Calculated properties

YZnAsO [P4/nmm], (100) surface, 7.9 Å film by HSE06@PBE → calculated minimum direct band gap 1.604 eV; vs experiment: bulk YZnAsO (P4/nmm): band gap = 1.9 eV (optical)
AgBaF3 [No. 221] by HSE06@PBE → calculated bandgap energy 2.03 eV
Al3InO6 [No. 146] by PBE (remark: doubtful: it includes the strain energy of another functional's geometry) → E_f -2.54 eV/atom
InTe [P63/mmc], sheet, 3 layers by HSE06@PBE → calculated bandgap energy 1.11 eV; vs experiment: InTe (P63/mmc): band gap = 2.1 eV (film, 1 layer, scanning tunnelling spectroscopy)
SSeTeZn3 [No. 156], neutral Zn monovacancy (V_Zn) (next to 4 Te), 36-atom supercell by r2SCAN (remark: doubtful) → M_tot per cell 0.215 μB, largest on-site spin moment 0.040 μB
Bi2GeTe4 [No. 160], 2D sheet, 1 ML by rVV10 (remark: doubtful) → IP 5.43 eV
CaSiSr (010) [No. 62], 9.8 Å thick film by PET-OMat-S (machine-learned potential) → surface energy γ 0.63 J m-2
AgBr4Cu3 [No. 215] by r2SCAN+D4 → longitudinal sound velocity vl (polycrystalline) 3.164 km s⁻¹, isotropic aggregate VS 0.971 km s⁻¹, Debye temperature derived from elastic moduli 114.1 K
ringwoodite (Mg2O4Si), Sb incorporated on the Si sublattice (Sb_Si), substitution level 1/4 by BLYP (remark: doubtful) → M_tot per cell 0.375 μB, largest on-site spin moment 0.095 μB
CNNbTa [No. 160], neutral O interstitial defect (O_i), 28-site supercell, all Δμ = 0 relative to the elemental phases by SevenNet-0 (machine-learned potential) → E_f 0.16 eV
ScCuTe2 [P3m1] by PBE → atomic volume 26.4 Å³/atom
D019 Co3Mo (0001), 8.2 Å thick film by PBEsol → magnetization M 0.38 μB per atom
SrFe2As2 [I4/mmm] by PW91 (remark: doubtful) → density of states N(E) averaged over approximately EF ± 0.4 eV 0.752 states/eV per atom
Ga2SSe [No. 160], 2D sheet, 1 ML by HSE06@PBE → calculated bandgap energy 2.96 eV
O4SiSn (100) [No. 113], 4.5 Å thick film by LDA → IP 8.10 eV
LuLaTe6, Se substituting for Te (next to 1 La and 4 Lu) in a sheet, under +2.4% of biaxial strain in its plane, 16.7% Se by revPBE (remark: doubtful) → density of states N(E) averaged over approximately EF ± 0.4 eV 0.308 states/eV per atom
Mo3N5W2 [No. 187] by PBEsol → density of states N(E) averaged over approximately EF ± 0.4 eV 0.540 states/eV per atom
MoSi2W [No. 164] by PBEsol → atomic volume 14.6 Å³/atom
laitakarite (Bi4Se3) [R-3m], Pb substituting for Bi (6-fold site), 1 in 16 by PBE+D3(BJ) → cell parameter a 4.243 angstrom, c lattice constant 40.18 angstrom, mean distance between the dopant and its 6 nearest neighbours 3.049 angstrom, atomic volume change ΔΩ/Ω0 0.129 %
Al2GaIn3Se6, 2D sheet by PBEsol (remark: doubtful) → electron affinity 4.32 eV
Sn2Si3C4Ge [P3m1], (11-20) surface, 5.2 Å film by PBE → mean nearest-neighbour (NN) spacing 1.956 angstrom, vertical distance between the film's topmost and bottommost nuclei 4.875 angstrom, shortest interatomic distance d_min 1.564 angstrom
C (111) [No. 227], H-capped slab of thickness 18.5 Å by AM05 (remark: doubtful: it includes the strain energy of another functional's geometry) → excess energy per unit surface area vs. the bulk and free H2 molecules -0.772 J m-2
GeO8Si2Sn [No. 71] by PBEsol → atomic volume 9.3 Å³/atom
Si2GeN4 [P1], neutral N vacancy (site 8 of 16), 28-atom cell by r2SCAN → mean outward NN displacement Δr around the defect -0.080 angstrom, greatest distance moved by any host atom 0.412 angstrom
Ag7Au2Sn3 [No. 38] by PBEsol → density of states N(E) averaged over approximately EF ± 0.4 eV 0.285 states/eV per atom
C4Si3Sn [No. 215] by PBE → bulk elastic modulus 186 GPa
GaBP2 [P3m1] by PBE → E_f -0.14 eV/atom
Pt2Si (010) [No. 62], 3.6 Å thick film by WC → surface energy γ 1.85 J m-2
AlN2Sc [No. 156], neutral N monovacancy (V_N) (next to 1 Al and 3 Sc), 36-atom supercell by PBEsol → largest on-site spin moment 0.122 μB
Ge2Sb2Te5 [Cm] by revPBE (remark: doubtful: it includes the strain energy of another functional's geometry) → E_f -0.02 eV/atom; vs experiment: Ge2Sb2Te5 (layered tetradymite-like, P-3m1): formation enthalpy = -96.16 kJ/mol (298 K, silver-saturated, extrapolated from 455-505 K, EMF of galvanic cells)
LaSe4Y3 [No. 221], Sr incorporated on the La sublattice (Sr_La), 25% Sr doping by LDA → density of states N(E) averaged over approximately EF ± 0.4 eV 0.501 states/eV per atom
MoWSe4 [P-6m2], Bi substituting for Se (next to 3 Mo), 1 in 16 by r2SCAN+rVV10 → largest on-site spin moment 0.120 μB